Calculated properties

1. calcium titanate (Cmcm, orthorhombic): SevenNet-l3i5 (machine-learned potential) volume per atom 11.5 A^3/atom [experiment: CaTiO3 (Pnma): volume 11.17 Å³/atom (298 K, diffraction)]
2. Ga2MnSi (Fm-3m, cubic), lattice parameters set to Ni2MnSi values: DFT-LDA magnetization M 0.00 μ_B/atom